At the r²SCAN level, CsGaSn2F8 [P-1] shows a volume per atom of 18 Å³ per atom.
At the r²SCAN level, BaPt3In2 [P6/mmm, No. 191] shows a volume per atom of 22 Å³ per atom.
At the r²SCAN level, SrZn2InGe [I4mm] shows a volume per atom of 22 Å³ per atom.
At the r²SCAN+rVV10 level, Eu4Bi3 [I-43d, No. 220] shows a volume per atom of 34 Å³ per atom.
According to r²SCAN, SrCa2Ga [Pnma, No. 62] has a volume per atom of 36 Å³ per atom.
At the r²SCAN level, Mg2ZnF6 [Pnnm, No. 58] shows a volume per atom of 12 Å³ per atom.
At the r²SCAN level, Ba2Pt7Zn12 [P-6, No. 174] shows a volume per atom of 18 Å³ per atom.
According to r²SCAN, PrFe2Si2 [I4/mmm, No. 139] has a volume per atom of 17 Å³ per atom. In the lab, it shows a volume of 16.21 Å³/atom (diffraction).
According to r²SCAN, Fe4Pd3Pt2 [C2/m] has a volume per atom of 14 Å³ per atom.
At the r²SCAN+rVV10 level, Hg9O2F14 [P-3, No. 147] shows a volume per atom of 15 Å³ per atom.
At the r²SCAN level, TiIrPtZn [I-4m2, No. 119] shows a volume per atom of 14 Å³ per atom.
According to r²SCAN, V3AuC [Pm-3m, No. 221] has a volume per atom of 13 Å³ per atom.